Computed values

HSE predicts that Sr2YTaO6 (strontium yttrium tantalate) in P21/c, monoclinic (under 8 GPa) has a calculated smallest direct gap of 5.617 eV. Experiment gives Sr2YTaO6 (P21/c) at ambient pressure a band gap of 4.7 eV (powder, diffuse reflectance). TASK gives PbCO3 (lead carbonate) in Pmmn, orthorhombic a calculated smallest direct gap of 5.082 eV. As measured, PbCO3 (Pnma) has a band gap of 4.4 eV. DD-RSH-CAM predicts that C6Cl2N4S2 in P21/c, monoclinic (under 2 GPa) has a calculated smallest direct gap of 2.716 eV. TPSS gives cubic double perovskite BYNO a calculated smallest direct gap of 3.213 eV. Experiment gives it a band gap of 3.8 eV (powder, diffuse reflectance).